First-principles data

VPtSSe3 (Pm, No. 6)
functional: r2SCAN+D3(BJ)
calculated density: 7.041 g/cm^3
average nearest-neighbor distance: 2.396 angstrom
lattice constant a: 5.787 angstrom
b: 3.572 angstrom
c lattice constant: 5.876 angstrom
cell angle beta (conventional cell): 90.25 degrees

Mn3ZnC (Pm-3m, No. 221), (110) in-plane biaxial strain of -2.4%
functional: DFT-r2SCAN
calculated density: 6.658 g/cm^3
average nearest-neighbor distance: 2.112 angstrom
d_min(C–first shell): 1.936 angstrom
longest C–neighbour distance in the first coordination sphere: 1.976 angstrom
out-of-plane strain normal to (110): 1.607 %

V2Pb (I4/mmm, No. 139)
functional: DFT-r2SCAN
calculated density: 10.33 g/cm^3
average nearest-neighbor distance: 2.663 angstrom
lattice constant a: 3.300 angstrom
c lattice constant: 9.121 angstrom
average distance from the V site to its 14 nearest neighbors: 2.959 angstrom

Sc5GaN6 (P2/m)
functional: DFT-r2SCAN
calculated density: 4.692 g/cm^3
average nearest-neighbor distance: 2.215 angstrom
lattice constant a: 5.490 angstrom
b: 3.159 angstrom
c lattice constant: 7.726 angstrom
cell angle beta (conventional cell): 90.68 degrees

LuTaO4 (Cmc21, No. 36)
functional: DFT-HSE06
calculated density: 8.850 g/cm^3
average nearest-neighbor distance: 1.991 angstrom
lattice constant a: 3.812 angstrom
b: 15.40 angstrom
c lattice constant: 5.369 angstrom
average distance from the Lu site to its 9 nearest neighbors: 2.581 angstrom
lab value: LuTaO4 (phase not stated): density = 9.75 g/cm³

Nb2RuN (P-6m2, No. 187)
functional: DFT-r2SCAN
calculated density: 9.227 g/cm^3
average nearest-neighbor distance: 2.361 angstrom
lattice constant a: 2.923 angstrom
c lattice constant: 7.318 angstrom
average distance from the Nb site to its 3 nearest neighbors: 2.219 angstrom

BaCoCuP2 (I-4m2)
functional: DFT-r2SCAN
calculated density: 5.729 g/cm^3
average nearest-neighbor distance: 2.480 angstrom
lattice constant a: 3.906 angstrom
c lattice constant: 12.23 angstrom
average distance from the Cu site to its 4 nearest neighbors: 2.259 angstrom

Ti2SiC (P63/mmc)
functional: DFT-r2SCAN
calculated density: 4.385 g/cm^3
average nearest-neighbor distance: 2.257 angstrom
lattice constant a: 3.047 angstrom
c lattice constant: 12.79 angstrom
average distance from the Si site to its 12 nearest neighbors: 2.865 angstrom
lab value: a = 3.047, c = 12.804 Å (powder XRD)

β-BaZn2As2 (I4/mmm)
functional: DFT-r2SCAN
calculated density: 6.021 g/cm^3
average nearest-neighbor distance: 2.740 angstrom
lattice constant a: 4.111 angstrom
c lattice constant: 13.64 angstrom
average distance from the Zn site to its 4 nearest neighbors: 2.559 angstrom
lab value: a = 4.12, c = 13.578 Å (powder, XRD)

Sr2CdBi2 (Cmc21, No. 36)
functional: DFT-HSE06
calculated density: 6.551 g/cm^3
average nearest-neighbor distance: 3.136 angstrom
lattice constant a: 4.877 angstrom
b: 18.28 angstrom
c lattice constant: 8.026 angstrom
average Bi-site bond length (first coordination sphere): 3.279 angstrom

BePbS2 (Pmc21, No. 26)
functional: DFT-HSE06
calculated density: 4.905 g/cm^3
average nearest-neighbor distance: 2.261 angstrom
lattice constant a: 3.650 angstrom
b: 8.777 angstrom
c lattice constant: 5.925 angstrom
average distance from the Pb site to its 4 nearest neighbors: 2.842 angstrom

B2 YIr
functional: DFT-r2SCAN
calculated density: 11.71 g/cm^3
average nearest-neighbor distance: 2.958 angstrom
lattice constant a: 3.416 angstrom
average distance from the Ir site to its 8 nearest neighbors: 2.958 angstrom
lab value: a = 3.4 Å (diffraction)

Na2Ti2O5 (C2/m)
functional: DFT-r2SCAN
calculated density: 3.034 g/cm^3
average nearest-neighbor distance: 1.913 angstrom
lattice constant a: 11.72 angstrom
b: 3.654 angstrom
c lattice constant: 5.736 angstrom
cell angle beta (conventional cell): 99.07 degrees
lab value: Na2Ti2O5 (orthorhombic): density = 3.42 g/cm³

NaCd2InSeS3 (Cm)
functional: DFT-r2SCAN
calculated density: 4.158 g/cm^3
average nearest-neighbor distance: 2.536 angstrom
lattice constant a: 8.631 angstrom
b: 8.721 angstrom
c lattice constant: 7.113 angstrom
cell angle beta (conventional cell): 126.7 degrees

LiVOsPb (F-43m, No. 216)
functional: DFT-r2SCAN
calculated density: 12.18 g/cm^3
average nearest-neighbor distance: 2.721 angstrom
lattice constant a: 6.285 angstrom
average distance from the Pb site to its 8 nearest neighbors: 2.721 angstrom

Nb5VN3 (Cm, No. 8)
functional: DFT-r2SCAN
calculated density: 7.926 g/cm^3
average nearest-neighbor distance: 2.099 angstrom
lattice constant a: 5.222 angstrom
b: 9.099 angstrom
c lattice constant: 4.918 angstrom
cell angle beta (conventional cell): 91.49 degrees